compound, space group, system, experimental value, method, remark, result
FeTi₂Si₂, "Immm, no. 71", -, -, MS0, doubtful: it includes the strain energy of another functional's geometry, E_form -0.54 eV per atom
CaC₂, "I4/mmm, no. 139", +3% isotropic strain within the (001) plane, unstrained CaC2 (P-1): volume 16.32 Å³/atom (diffraction), AM05, -, average volume per atom 16.5 Å³/atom